Calculated properties

Compound, Space group, Method, Remark, Volume per atom [Å³/atom], measured
Al6Cu2AgCo, P3m1, PET-OMat-S (machine-learned potential), -, 15.3, -
Pb5S4Te, P-1, PET-OMat-S (machine-learned potential), -, 28.7, -
MoWSi4, Cmmm, DFT-PBEsol, -, 13.4, -
Al2Ga3As2P3, Cm, GFN1-xTB (tight binding), -, 22.3, -
WTiC2, R-3m, PET-OMat-S (machine-learned potential), -, 10.3, -
c-Si, -, DFT-PBEsol, -, 20.1, volume = 20.02 Å³/atom (diffraction)
Th4O4Se3S, I4mm, DFT-r2SCAN, -, 18.9, -
GaAl2In9N12, P31m, BLYP, -, 15.3, -
In2AsBr3, P4/mmm, MACE-MPA-0 (machine-learned potential), -, 30.3, -
InGa3Se4, P21/m, PBE+D3(BJ), -, 25.7, -
Ga6P2As3Sb, Cm, PET-MAD-S 1.6 (machine-learned potential), -, 22.8, -
Hg2SeTe, P3m1, Stillinger-Weber (force field), -, 30.8, -
Ga4PN3, P-43m, DFT-PBE, -, 13.8, -
Zn4Li4AsP3, P-43m, DFT-PBE, -, 16.3, -
Nb2TaSrC6, Cm, DFT-PBE, -, 12.7, -
tetragonal TaNaO3, P4/mbm, MACE-MPA-0 (machine-learned potential), -, 12.3, TaNaO3 (Pnma): volume = 11.74 Å³/atom (diffraction)
VTiO4, Pc, PET-OMat-S (machine-learned potential), -, 10.6, -
Pb2STe, Pmm2, DFT-PBEsol, -, 30.4, -
Pt3W, I4/mmm, PET-OMAD-S (machine-learned potential), -, 15.0, -
WMoO6, P4mm, PET-OMAD-S (machine-learned potential), -, 13.9, -
MoYSe3, P3m1, PBE+D3(BJ), -, 25.6, -
D022 Al3Ta, I4/mmm, PET-OMat-S (machine-learned potential), -, 16.0, "volume = 15.75 Å³/atom (293 K, diffraction)"
Zr2HfS6, P-3m1, DFT (LDA), -, 18.0, -
CaSr2F6, P-3m1, DFT (LDA), -, 14.3, -
HfSi2N4, I-42d, GFN1-xTB (tight binding), doubtful: it relaxed to a cell whose proportions differ from the given one's by over 8%, 11.6, -
GaInN2, Cm, GFN1-xTB (tight binding), -, 14.9, -
α-WC, -, optB86b-vdW, -, 10.5, "volume = 10.38 Å³/atom (300 K, diffraction)"
Ba4Zn2AsPBi2, Cm, DFT-PBEsol, -, 32.6, -
AlInCu, F-43m, DFT-PBE, -, 18.9, -
Al2CO, R3m, SevenNet-l3i5 (machine-learned potential), -, 11.7, -
Al2PAs, R3m, MACE-MPA-0 (machine-learned potential), -, 21.9, -
Al2Ga3InP2As4, P1, DFT-PBEsol, -, 22.7, -